{"formula": "tetragonal AlIr₄Ta₃", "sg": "P4/mmm", "xc": "MACE-MPA-0 (machine-learned potential)", "formation energy [eV per atom]": -0.70}
{"formula": "tetragonal ordered Al₀.₈Ga₀.₂N", "sg": "I4̄", "xc": "PBEsol+D3", "formation energy [eV per atom]": -1.51}
{"formula": "orthorhombic Au₂Ta", "sg": "Immm", "xc": "TM", "remark": "doubtful: it includes the strain energy of another functional's geometry", "formation energy [eV per atom]": -0.04}
{"formula": "MgHg3Se2Te2", "sg": "Cmm2", "xc": "BEEF-vdW", "formation energy [eV per atom]": -0.30}
{"formula": "tetragonal Zn₄Ag₄Au", "sg": "I4/mmm", "xc": "MACE-MPA-0 (machine-learned potential)", "remark": "doubtful: it relaxed to a cell whose proportions differ from the given one's by over 8%", "formation energy [eV per atom]": -0.08}
{"formula": "tetragonal Cu₄ScAs₂", "sg": "P4₂/mnm", "xc": "LAK", "remark": "doubtful: it includes the strain energy of another functional's geometry", "formation energy [eV per atom]": -0.35}
{"formula": "rhombohedral Ga₄Pt₂CoCa", "sg": "R3̄m", "xc": "SevenNet-0 (machine-learned potential)", "formation energy [eV per atom]": -0.59}
{"formula": "tetragonal Cd₄AuPt₃", "sg": "P4/mmm", "xc": "DFT-r2SCAN", "formation energy [eV per atom]": -0.33}
{"formula": "orthorhombic CoTiSr₄O₈", "sg": "Cmmm", "xc": "DFT-r2SCAN", "formation energy [eV per atom]": -2.87}
{"formula": "monoclinic NbOI₂", "sg": "C2/m", "xc": "rev-vdW-DF2", "formation energy [eV per atom]": -1.61}
{"formula": "monoclinic GaSr₂SiAs", "sg": "P2₁/m", "xc": "SOGGA11", "formation energy [eV per atom]": -0.72}
{"formula": "orthorhombic Ni₂W₃Ta", "sg": "Cmmm", "xc": "DFT (LDA)", "formation energy [eV per atom]": 0.00}
{"formula": "tetragonal AlCd₂O₄", "sg": "I4/mmm", "xc": "SevenNet-l3i5 (machine-learned potential)", "formation energy [eV per atom]": -1.44}
{"formula": "Mo4VSTe9", "sg": "Cm", "xc": "rVV10", "formation energy [eV per atom]": -0.24}
{"formula": "monoclinic CoGe", "sg": "C2/m", "xc": "SevenNet-l3i5 (machine-learned potential)", "formation energy [eV per atom]": -0.25}
{"formula": "tetragonal WZr₄N₄", "sg": "I4/m", "xc": "DFT-r2SCAN", "formation energy [eV per atom]": -1.57}
{"formula": "rhombohedral CaBaSbBr", "sg": "R3̄m", "xc": "DFT-HSE06", "remark": "doubtful: it includes the strain energy of another functional's geometry", "formation energy [eV per atom]": -1.70}
{"formula": "tetragonal Co₃Ta", "sg": "I4/mmm", "xc": "PET-OMat-S (machine-learned potential)", "formation energy [eV per atom]": -0.16}
{"formula": "orthorhombic TaSi₃C₄", "sg": "Amm2", "xc": "DFT (LDA)", "remark": "doubtful: it includes the strain energy of another functional's geometry", "formation energy [eV per atom]": 0.06}
{"formula": "LuZr4In", "sg": "Cmmm", "xc": "DFT-r2SCAN", "formation energy [eV per atom]": -0.17}
{"formula": "cubic CuCoIrTa", "sg": "F4̄3m", "xc": "MS-PBEl", "formation energy [eV per atom]": -0.24}
{"formula": "hexagonal PdNiPt₈La₂", "sg": "P6₃/mmc", "xc": "DFT-HSE06", "remark": "doubtful: it includes the strain energy of another functional's geometry", "formation energy [eV per atom]": -0.80}
{"formula": "cubic Cu₄IrNb", "sg": "F4̄3m", "xc": "DFT (LDA)", "formation energy [eV per atom]": -0.16}
{"formula": "rhombohedral InTlF₆", "sg": "R3̄", "xc": "DFT-PBEsol", "formation energy [eV per atom]": -2.13}
{"formula": "monoclinic LiNa₂SbS₄", "sg": "C2", "xc": "MACE-MPA-0 (machine-learned potential)", "formation energy [eV per atom]": -0.76}
{"formula": "monoclinic Sn₂Pb₂TeSSe₂", "sg": "Cm", "xc": "vdW-DF-C09", "remark": "doubtful: it includes the strain energy of another functional's geometry", "formation energy [eV per atom]": -0.53}
{"formula": "cubic InCuIrTa", "sg": "F4̄3m", "xc": "vdW-DF-C09", "formation energy [eV per atom]": -0.17}
{"formula": "orthorhombic BiCdLi", "sg": "Cmcm", "xc": "PET-OMAD-S (machine-learned potential)", "remark": "doubtful: it includes the strain energy of another functional's geometry", "formation energy [eV per atom]": -0.13}
{"formula": "hexagonal ZrMoN₂", "sg": "P6̄m2", "xc": "r2SCAN+SOC", "remark": "doubtful: it includes the strain energy of another functional's geometry", "formation energy [eV per atom]": -1.00}
{"formula": "cubic GaMnCo₂", "sg": "Pm3̄m", "xc": "DFT-r2SCAN", "formation energy [eV per atom]": -0.22, "experiment": "GaMnCo2 (Fm-3m): formation enthalpy = -120 kJ/mol (powder, 298 K, high-temperature direct synthesis calorimetry)"}
{"formula": "MnGeSe4", "sg": "C2/m", "xc": "rVV10", "formation energy [eV per atom]": -0.28}
{"formula": "tetragonal Al₅CuPtNi", "sg": "P4mm", "xc": "DFT-PBEsol", "formation energy [eV per atom]": -0.45}